Simulation summary

Formula & Space group & System & Method & Remark & Result & experimental value \\
\hline
Ruddlesden-Popper Sr3Mo2O7 & I4/mmm & (101) surface & r²SCAN & - & γ_surf 1.22 J m⁻² & - \\
Zn4Fe4ScRh3O16 & C2/m & - & HSE06 & - & atomic volume 10.9 Å³ per atom & - \\
L12 TiCo₃ & - & compare: mixture & LDA against the same mixture relaxed again & - & formation energy with respect to competing phases (LDA) -127 meV per atom & - \\
Gd4Ga2O9 & P21/c & - & r²SCAN & - & lowest zone-centre optical mode frequency 59 cm^-1 & - \\
Ba3Ta2O8 & I41/a & - & HSE06 & - & magnetic moment per atom 0.00 Bohr magnetons per atom & - \\
C6 Nb1 Ta5 & C2/m & dilute solid solution of cobalt & PBEsol & - & enthalpy of dissolution per Co atom 2.29 eV; solution energy of Co at the solubility limit 2.29 eV; ΔV_rel(Co) -2.9 Å³ & - \\
Re3 Se6 Tl2 & C2/c & - & r²SCAN+rVV10 & - & incompressibility 44 GPa & - \\
Ag2HgSe2 & P21/c & (10-1) surface & r²SCAN+rVV10 & - & γ_surf 0.52 J m⁻² & - \\
La2 Rh7 & R3̄m & - & r²SCAN & - & calculated energy gap 0.00 eV & - \\
C2 N1 Sc1 Zr2 & P3̄m1 & no spin & r²SCAN & - & atomic volume 12.7 Å³ per atom & - \\
CuAlSeS & I212121 & - & r²SCAN & - & atomic volume 19.9 Å³ per atom & - \\
Mg2InTaO6 & R3 & - & r²SCAN & - & formation energy per atom -2.74 eV per atom & - \\
Be1 Te4 Zn3 & P4̄3m & - & r²SCAN+rVV10 & - & calculated energy gap 2.27 eV & - \\
Gd3Ni6Sn2 & Im-3m & (100) surface & r²SCAN & - & γ_surf 1.39 J m⁻² & - \\
Th2CBr3 & C2/m & - & the study of doping limits (r²SCAN+rVV10, against HSE06's band edges) & - & p-type Fermi level limit above E_v -0.60 eV & - \\
Nb3 S2 & I4/mmm & - & r²SCAN & - & incompressibility 67 GPa & - \\
Ca2 Ge7 O16 & P4̄b2 & Zn at the Ge position (Zn_Ge) & r²SCAN, against HSE06's band edges & - & donor energy level below the bottom of the conduction band 4.41 eV; depth ΔE of the deepest defect level from the closer of E_c and E_v 2.46 eV & - \\
Al2 Gd1 Ge2 & P3̄m1 & - & r²SCAN & the magnetic order is undecided & magnetic moment per atom 1.43 Bohr magnetons per atom & - \\
NbPd2Pt & I4/mmm & (112) surface & r²SCAN & - & γ_surf 1.91 J m⁻² & - \\
Ca2(C2O4)Cl2·2H2O & C2/m & - & r²SCAN & - & atomic volume 11.8 Å³ per atom & volume = 11.88 Å³/atom (diffraction) \\
Sr-hardystonite (distrontium zinc disilicate) & - & (101) face & r²SCAN & - & γ_surf 0.98 J m⁻² & - \\
As1 Cl2 Er2 & P3̄m1 & - & r²SCAN+rVV10 & - & exfoliation energy 14.36 meV/Å² & - \\
Ca3 Ga4 & Immm & - & r²SCAN & - & magnetic moment per atom 0.00 Bohr magnetons per atom & - \\
Co1 In31 Se16 Sn16 & P2 & - & r²SCAN+rVV10 & - & formation energy per atom -0.26 eV per atom & - \\
Cu14 In1 Zn1 & P4/mmm & - & r²SCAN & - & shear modulus G 49 GPa; Young modulus 133 GPa & - \\
C3 Ti2 Zr2(001) & C2/m & - & r²SCAN & - & γ_surf 2.15 J m⁻² & - \\
B3 Ca5 F1 O9 & Cm & - & r²SCAN & - & atomic volume 12.6 Å³ per atom & volume = 12.59 Å³/atom (diffraction) \\
As3 In5 Se3 & Pmm2 & - & HSE06 with spin-orbit coupling where it matters, averaged at 300 K, over all directions & - & average hole effective mass (HSE06) 1.12 mₑ & - \\
C2 O1 Th4 & R3̄m & - & r²SCAN & - & maximum local magnetic moment 0.08 Bohr magnetons; volume magnetization μ_0M 0.00 T; abs((N_↑ − N_↓)/(N_↑ + N_↓)) at E_F 0.00 % & - \\
ZrFeCo & Imma & no spin & r²SCAN & - & mass density 8.50 g/cc; atomization energy per atom 4.99 eV per atom; Fermi-level density of states 1.056 per eV per atom & - \\
tetragonal silicon(IV) sulfide & - & Pd at the Si position (Pd_Si) & r²SCAN, against HSE06's band edges & - & donor energy level below the bottom of the conduction band 3.53 eV; acceptor ionisation energy (E_A − E_V) 1.66 eV; depth ΔE of the deepest defect level from the closer of E_c and E_v 1.66 eV & - \\
Ga1 Sc3 & P6₃/mmc & - & r²SCAN & - & elongation of the equilibrium morphology 1.06; flatness of the Wulff polyhedron 1; Wulff-averaged surface energy 1.287 J m⁻²; formation energy of a 5 nm nanoparticle -0.168 eV per atom; equilibrium morphology sphericity 0.96 & - \\